Simulation summary

compound & space group & system & method & remark & result & measured \\
\hline
famatinite Cu$_{3}$SbS$_{4}$ & - & cadmium on the copper site ($\mathrm{Cd_{Cu}}$) (site 1 of 2), site fraction 1/12 & r2SCAN & - & unit cell dimension a 5.432 Å; length of lattice vector c 10.83 Å; average bond length at the dopant site (4 nearest neighbors) 2.524 Å; relative change in mean atomic volume 3.145 % & - \\
LuScSi2O7 & C2 & F substituting for O (site 3 of 4), 1 in 21 & PBE & - & net spin magnetisation per cell 0.988 μ_B; max. atomic spin moment m$_{s}$ 0.332 μ_B & - \\
ScKBr$_{4}$ & No. 65 & - & PBE & doubtful & CBM effective mass 1.80 m₀ & - \\
Sn$_{2}$ZrGeO$_{8}$ & No. 82 & - & PBEsol & - & formation enthalpy -2.14 eV/atom & - \\
(11$\bar{2}$0)-oriented TiSiC$_{2}$ surface & No. 160 & 7.9 Å thick & PBE & - & conduction band minimum below the vacuum level 3.27 eV & - \\
(100)-oriented In$_{3}$PAs$_{2}$ surface & No. 44 & 6.4 Å thick & HSE06 & - & calculated minimum vertical band gap 1.513 eV & bulk In3PAs2 (alloy, F-43m): band gap 0.7 eV (0 K, transmission edge and photoluminescence) \\
(10$\bar{1}$0)-oriented RhAgO$_{2}$ surface & No. 194 & 5.3 Å thick & PBEsol & - & calculated band-gap energy 0.20 eV & RhAgO2 (R-3m): optical gap 1.7 eV (the onset of absorption, at an unstated temperature, by diffuse reflectance, on a powder in KBr) \\
ordered Sn$_{0.5}$Si$_{1.5}$GeC & No. 8 & - & PET-MAD-S 1.6 (machine-learned potential) & - & volume 16.5 Å³ per atom & - \\